Computed values

beta-MgMoO4 in C2/m by r2SCAN0 -> calculated lowest direct bandgap 6.52 eV, calculated E<sub>g</sub> (with SOC) 6.46 eV, crystal density 3.88 g/cm^3, formation energy with respect to competing phases -45 meV per atom; vs expt.: band gap = 4.97 eV (single crystal, optical absorption edge)
Ta3P in P42/n by r2SCAN -> crystal density 14.68 g/cm^3, cohesive energy per atom 7.48 eV per atom, electronic density of states at the Fermi level N(E<sub>F</sub>) 0.502 per eV per atom; vs expt.: density = 14.746 g/cm³ (X-ray)
pyrochlore lutetium stannate by DD-RSH-CAM with spin-orbit coupling -> calculated band gap 5.61 eV
InSiSe<sub>3</sub> in P-31m by DD-RSH-CAM -> calculated E<sub>g</sub> (DD-RSH-CAM) 1.91 eV
Mn<sub>3</sub>FeAl<sub>4</sub> in P4/mmm by r2SCAN -> net magnetic moment μ 0.11 Bohr magnetons per atom
Tl<sub>2</sub>SnO<sub>3</sub> in Pnma, neutral oxygen-site vacancy (V<sub>O</sub>) by HSE06 -> net magnetic moment of the vacancy supercell relative to the pristine supercell 0.00 μ_B
TaW7 in Im-3m, temperature: 1600 by PET-MAD -> max(α<sub>a</sub>, α<sub>b</sub>, α<sub>c</sub>) − min(α<sub>a</sub>, α<sub>b</sub>, α<sub>c</sub>) for 300–1600 K (MD, universal ML potential) 0.0 ppm/K
V<sub>2</sub>TcOs in Fm-3m, (110) facet by r2SCAN -> surface energy γ 3.06 J m-2
Ga<sub>4</sub>GeC<sub>4</sub> in P6<sub>3</sub>mc by HSE06 -> E<sub>form</sub> 0.49 eV per atom
LaCoN3 in C2/m by HSE06 -> calculated lowest direct bandgap 1.81 eV, calculated E<sub>g</sub> (with SOC) 1.36 eV
K<sub>2</sub>ZnSnSe<sub>4</sub> in I-42m by r2SCAN -> rigidity modulus 16 GPa, E 39 GPa
Ca<sub>16</sub>Ge<sub>15</sub>SbO<sub>48</sub> in P-1 by r2SCANh -> crystal density 5.20 g/cm^3, formation energy with respect to competing phases 84 meV per atom
Ag<sub>4</sub>TeO<sub>5</sub> in C2/c, neutral oxygen-site vacancy (V<sub>O</sub>) by r2SCAN -> net magnetic moment of the vacancy supercell relative to the pristine supercell 0.00 μ_B
Bi2Al4O9 in Pbam, ion: Cu, by: interstitial, directions: 1 by r2SCAN (on a learned potential's structures, which DFT didn't relax again where its forces were small, with any size correction from that potential's own relaxations) -> migration energy E<sub>m</sub> of Cu_i along the easiest route 1.139 eV
hexagonal barium titanium oxide by HSE06 -> calculated lowest direct bandgap 3.32 eV, calculated E<sub>g</sub> (with SOC) 3.32 eV; vs expt.: BaTiO3 (P4mm): smallest direct gap = 3.05 eV (298 K, optical absorption), band gap = 3.3 eV (n-type)
PtGe<sub>64</sub> in R-3m, (0001) facet by r2SCAN -> surface energy γ 1.14 J m-2
LaMgNi<sub>2</sub>Ge<sub>2</sub> in P-3m1 by r2SCAN -> net magnetic moment μ 0.00 Bohr magnetons per atom
γ-molybdenum monocarbide in P-6m2, (30-31) facet by r2SCAN -> surface energy γ 3.48 J m-2
TiTa<sub>3</sub>Nb<sub>2</sub> in Cmmm, (100) facet by r2SCAN -> surface energy γ 2.29 J m-2
K2PdS2 in Immm by r2SCAN+rVV10 -> atomic volume 23.6 A^3/atom
NbW<sub>5</sub> in Cmmm, nitrogen interstitial (N<sub>i</sub>) by r2SCAN -> lattice volume expansion due to a single nitrogen interstitial 8.4 Å^3, ΔM<sub>tot</sub> of the cell on adding one N atom 0.00 μ_B
Ti<sub>3</sub>MoC<sub>3</sub> in Cmcm by r2SCAN -> E<sub>form</sub> -0.76 eV per atom
Er<sub>3</sub>NiSn<sub>2</sub> in Pnma, (101) facet by r2SCAN -> r2SCAN E<sub>ads</sub>(CO<sub>2</sub>, molecular) -3.81 eV
Ga<sub>4</sub>SnSb<sub>2</sub>Se in I-42m by HSEsol -> atomic volume 27.1 A^3/atom
ZnSnBi<sub>2</sub> in I-42d by r2SCAN+rVV10 (remark: with most of the surface rearranged) -> equilibrium crystal shape (ECS) elongation 1.04, flatness of the Wulff construction 1, fractional area of the dominant set of symmetry-equivalent faces on the Wulff polyhedron 51 %, mean specific surface energy of the Wulff polyhedron 0.52 J m-2, formation energy at a particle size of 5 nm 0.215 eV per atom, Wulff shape sphericity Ψ 0.96
arsenopyrite-type RuSbTe by a learned potential, on slabs that it relaxed and DFT didn't -> Wulff-averaged surface energy from slabs optimized by a machine learning interatomic potential without DFT relaxation 1.43 J m-2, percentage area of the dominant form in the equilibrium habit, from slabs optimised with a machine-learned interatomic potential and not DFT 20 %, equilibrium crystal shape (ECS) flatness (slabs relaxed by ML potential, not DFT) 1.05, elongation of the Wulff construction from slabs optimized with a machine learning interatomic potential but not with DFT 1.01, sphericity Ψ of the Wulff construction from slabs optimized with a machine-learned interatomic potential and not with DFT 0.94
Zr<sub>4</sub>RuPd in I422, (111) facet by r2SCAN -> work function Φ 3.63 eV
Bi<sub>8</sub>IrSi<sub>7</sub>O<sub>28</sub> in P1 by r2SCAN -> atomic volume 13.8 A^3/atom
Mn<sub>3</sub>Fe in P1, (011) facet, slab: large by the study of adsorption in BEEF-vdW (on RPBE's structures) -> BEEF-vdW ensemble spread of the N* binding energy 0.25 eV
NiSi64 in R-3m, Co on Si's site by the study of a defect (r2SCAN, along one configuration coordinate) -> full width at half maximum of the defect emission at 300 K 0.19 eV, Huang-Rhys factor of the defect 3.3
Co4Ga3Sn in R-3m, (11-20) surface by r2SCAN -> C adsorption energy (r2SCAN) 2.718 eV, CH<sub>3</sub> adsorption energy (r2SCAN) 0.85 eV, ΔE(C*) − ΔE(CH<sub>3</sub>*) computed with r2SCAN 1.87 eV
NiGeSb in P2<sub>1</sub>/c by r2SCAN -> bulk modulus 106 GPa